Calculated properties

## KS [P-62m]
PBE results
a-axis lattice constant: 8.563 Å
lattice constant c: 5.901 Å
experiment: a = 8.49, c = 5.84 Å (X-ray rotation and powder photographs)